DFT results

La1 Pd4 Zn1 [Cmmm, #65], ε_biax = -1.5% in the (100) plane by PET-OMat-S (machine-learned potential) (remark: without LO-TO splitting) => highest optical phonon frequency at Γ 251 cm^-1
ordered Ta0.5Nb0.5 [Cmme, #67] by HSE06 (remark: without LO-TO splitting) => highest optical phonon frequency at Γ 172 cm^-1
Cs3Au2I [Immm], -3% uniaxial strain along [001], other dimensions held by PET-OMat-S (machine-learned potential) (remark: without LO-TO splitting) => highest optical phonon frequency at Γ 71 cm^-1
N2 O1 Ti2 [I4/mmm, #139] by r²SCAN (remark: without LO-TO splitting) => highest optical phonon frequency at Γ 783 cm^-1
Al1 Pb1 Pt1 [F-43m, #216] by PBEsol (remark: without LO-TO splitting) => highest optical phonon frequency at Γ 194 cm^-1
ZrS2 [C2/m] by PBEsol (remark: without LO-TO splitting) => highest optical phonon frequency at Γ 395 cm^-1 [measured: ZrS2 (P-3m1): highest zone-centre phonon = 335 cm⁻¹ (Raman at room temperature)]
alarsite (aluminum orthoarsenate), ε_biax = -0.75% in the (0001) plane by PET-OMat-S (machine-learned potential) (remark: without LO-TO splitting) => highest optical phonon frequency at Γ 988 cm^-1
Al2 C2 Ca1 [P-3m1, #164] by PBEsol (remark: without LO-TO splitting) => highest optical phonon frequency at Γ 595 cm^-1